| formula | space group | system | experiment | method | result |
|---|---|---|---|---|---|
| In5Y | Cmmm | - | - | r²SCAN | cell volume per atom 25.1 Å3/atom |
| PtPbTe(201) | P213 | - | - | r²SCAN | electron work function 4.45 eV |
| GaCo3Fe2 | P-3m1 | - | - | r²SCAN | cell volume per atom 11.4 Å3/atom |
| CaTi2Ir2 | I4/mmm | - | - | r²SCAN | cell volume per atom 19.4 Å3/atom |
| Rb4OBr2 | P-62m | - | Rb4OBr2 (I4/mmm): volume = 36.52 Å³/atom (diffraction) | r2SCAN+rVV10 | cell volume per atom 33.9 Å3/atom |
| SrB4S7 | Pmn21 | - | - | r²SCAN | crystallographic density Dx 3.04 g/cm³; decomposition energy ΔEd (compound minus competing phases) 15 meV/atom; E_coh 4.77 eV atom⁻¹ |
| CrB-type ZrSi | - | - | ZrSi (phase not stated): density = 5.56 g/cm³ (X-ray) | r²SCAN | crystallographic density Dx 5.62 g/cm³; decomposition energy ΔEd (compound minus competing phases) -103 meV/atom; E_coh 6.15 eV atom⁻¹; total density of states (TDOS) at EF 0.24 per eV per atom |
| Ca2Cu3O5 | Cmmm | - | - | r2SCAN+rVV10 | compression modulus 133 GPa |
| Zn2Rh3Np | P-3m1 | - | - | r²SCAN | maximum atomic magnetic moment μ_max 3.04 Bohr magnetons; spontaneous magnetization 0.40 T; unsigned degree of spin polarisation at EF 54 %; energy by which FM order is favored over the best competing order 37 meV per magnetic atom |
| Ti3GeO8 | C222 | - | - | r2SCAN, of the electrons alone, at long wavelengths | optical birefringence 0.021; optical index n 2.328 |
| pre-perovskite PbTiO3 | I4/m | (100) surface | - | r²SCAN | surface energy per unit area 0.53 J m-2 |
| Cu16Cd7CrSn8Te16S16 | Fmm2 | (111) surface | - | r2SCAN+rVV10 | surface energy per unit area 0.54 J m-2 |
| Sc5Pd2Ga5 | Immm | (031) surface | - | GGA-PBEsol | surface energy per unit area 1.44 J m-2 |
| Pd5B | P21/c | interstitial fluorine (F_i) | - | r²SCAN | binding energy Eb of one inserted F atom -0.10 eV; relaxation volume of one F interstitial 14.3 Å³; Δμ_tot of the cell upon incorporation of a single F atom 0.00 Bohr magnetons |
| In4Mg7 | P-6m2 | - | - | r²SCAN | crystallographic density Dx 4.06 g/cm³; decomposition energy ΔEd (compound minus competing phases) 11 meV/atom; E_coh 2.08 eV atom⁻¹; total density of states (TDOS) at EF 0.26 per eV per atom |
| SnTe | Pnma | - | SnTe (Fm-3m): formation enthalpy = -15.04 kcal/mol | optB86b-vdW | E_form -0.27 eV atom⁻¹ |